DFT results

Within RPBE, B1 lanthanum phosphide (ε_biax = -2.4% in the (001) plane) (remark: without LO-TO splitting) is found to have a top zone-centre optical mode of 198 cm-1.

Within PBEsol, TiWAl₄ (No. 38) is found to have a longest Ti bond length in the first coordination shell of 2.895 angstrom.

Within SevenNet-0 (machine-learned potential), ScInAl₂O₆ (No. 146) (uniaxially strained by -3% along [0001]) is found to have a mean atomic volume of 10.1 Å³ per atom.

When TlBiS2 (R-3m) is measured, the band gap is 0.4 eV. Within PBE0@PBE, thallium bismuth sulfide (No. 166) is found to have a calculated band gap of 1.41 eV.

In the lab, AlN (F-43m) shows a smallest direct gap of 5.93 eV (film, spectroscopic ellipsometry). rock-salt aluminum nitride (ε_biax = -4.5% in the (110) plane) was studied in HSE06, where its calculated minimum direct band gap equals 7.740 eV.

TiSn2Si3O12 (P2) (-1% biaxial strain in the (100) plane) was studied in PBEsol, where its longest Ti bond length in the first coordination shell equals 1.806 angstrom and its relative change in the (100) interplanar spacing equals 0.335 %.

potassium pentaselenide (No. 19) was studied in PBEsol+D3(BJ) (remark: doubtful: it includes the strain energy of another functional's geometry), where its ΔH_f equals -0.51 eV per atom.

Within PET-OMat-S (machine-learned potential), PtCuAl (P3m1) is found to have a mean atomic volume of 14.3 Å³ per atom.

Within HSE06@PBE, a nanosheet of Sb₂AsPS₈ is found to have a calculated minimum direct band gap of 1.974 eV.

Within AM05, rock-salt ZrN (Fm-3m) is found to have a mean density of states in a window of roughly ±0.2 eV centred on E_F of 0.326 states/eV per atom and an average Fermi velocity of 10.37 10⁵ m/s.

Within PET-OMat-S (machine-learned potential), ordered In₀.₈₇₅Ga₀.₁₂₅P₀.₁₂₅Sb₀.₈₇₅ (No. 8) (remark: without LO-TO splitting) is found to have a top zone-centre optical mode of 295 cm-1.

Y₂GeSnO₇ (No. 8) (ε_biax = -1.5% in the (010) plane) was studied in PBE, where its longest Ge bond length in the first coordination shell equals 1.818 angstrom and its relative change in the (010) interplanar spacing equals 1.757 %.

Within PBEsol, NaGeI₃ (No. 160) is found to have a mean atomic volume of 40.5 Å³ per atom.

Pb₃SiGe₄ (No. 156) was studied in PBEsol, where its mean atomic volume equals 28.7 Å³ per atom.

GaTa (No. 65) was studied in MACE-MPA-0 (machine-learned potential), where its ΔH_f equals -0.13 eV per atom.

MgSiN2 (P3m1) (+1.5% biaxial strain in the (0001) plane, other dimensions held) was studied in SevenNet-l3i5 (machine-learned potential), where its elastic strain energy equals 6.635 meV/atom and its mean in-plane normal stress in the tension-positive convention equals 6.100 GPa.

NaCu₃O₂ (No. 166) was studied in PBEsol, where its ρ_calc equals 4.718 g/cm3, its ⟨d_NN⟩ equals 1.888 angstrom, its unit cell dimension a equals 6.003 angstrom, its c lattice constant equals 8.312 angstrom and its average nearest-neighbor distance at the 2-coordinate Na site equals 2.191 angstrom.

ordered Ta₀.₂Nb₀.₈P (No. 187) (ε_biax = +1% in the (0001) plane) was studied in PBE, where its elastic strain energy equals 1.967 meV/atom and its mean in-plane normal stress in the tension-positive convention equals 2.295 GPa.

Within PET-OMat-S (machine-learned potential), Hf₃Ti₂CrN₆ (No. 6) is found to have a bulk elastic modulus of 238 GPa.

FeCo₂Ni (No. 123) (ε_biax = +1.2% in the (001) plane) was studied in PBEsol, where its unit cell dimension a equals 2.474 angstrom, its c lattice constant equals 6.978 angstrom, its ρ_calc equals 9.037 g/cm3, its ⟨d_NN⟩ equals 2.458 angstrom, its minimum distance from Fe to its nearest neighbors equals 2.474 angstrom and its longest Fe bond length in the first coordination shell equals 2.489 angstrom.

Within GFN1-xTB (tight binding), BN (P-6m2) (-2.4% biaxial strain in the (0001) plane, other dimensions held) is found to have an elastic strain energy of 38.49 meV/atom and a mean in-plane normal stress in the tension-positive convention of -29.51 GPa.

Within PBE, Sn2ZrTiO6 (P4mm) is found to have a ρ_calc of 5.474 g/cm3, a ⟨d_NN⟩ of 2.008 angstrom, a unit cell dimension a of 5.575 angstrom, a c lattice constant of 4.611 angstrom and an average nearest-neighbor distance at the 12-coordinate Sn site of 2.909 angstrom.

ordered Sn₀.₅Si₁.₅GeC (No. 6) (ε_biax = +0.8% in the (010) plane) was studied in r2SCAN, where its mean density of states in a window of roughly ±0.2 eV centred on E_F equals 0.041 states/eV per atom, its elastic strain energy equals 1.797 meV/atom and its mean in-plane normal stress in the tension-positive convention equals 2.212 GPa.

ThHf₂O₆ (No. 12) was studied in r2SCAN, where its mean atomic volume equals 14.5 Å³ per atom.

Within HSE06@PBE, a sheet of GeSb2Se2Te2 (+2.4% biaxial strain in its plane) (remark: doubtful) is found to have a valence band maximum below the vacuum level of 6.22 eV.

Within HSE06, HgMnAl₄Se₈ (No. 216) (remark: not the ground state) is found to have a magnetization M of 0.36 μB per atom.

Pd2Ni2GeSi (P-6m2) was studied in PBE, where its ΔH_f equals -0.30 eV per atom.

NbSSe (No. 156) was studied in PBE+D3(BJ) (remark: doubtful), where its mean density of states in a window of roughly ±0.4 eV centred on E_F equals 0.690 states/eV per atom.

Hf₃CN₂ (No. 12) was studied in AM05 (remark: doubtful: it includes the strain energy of another functional's geometry), where its energy relative to the C2/m ordering with 50% unlike pairs equals 9.721 meV/atom.

Within PBEsol, MgZn₂O₃ (No. 44) is found to have a mean atomic volume of 11.8 Å³ per atom.

Within HSE06@PBE, a sheet of As4P3Br3 is found to have a calculated minimum direct band gap of 1.582 eV.

Within PBEsol, Ta2O5 (Pbam) is found to have a ΔE relative to I4/mmm of -55.50 meV/atom.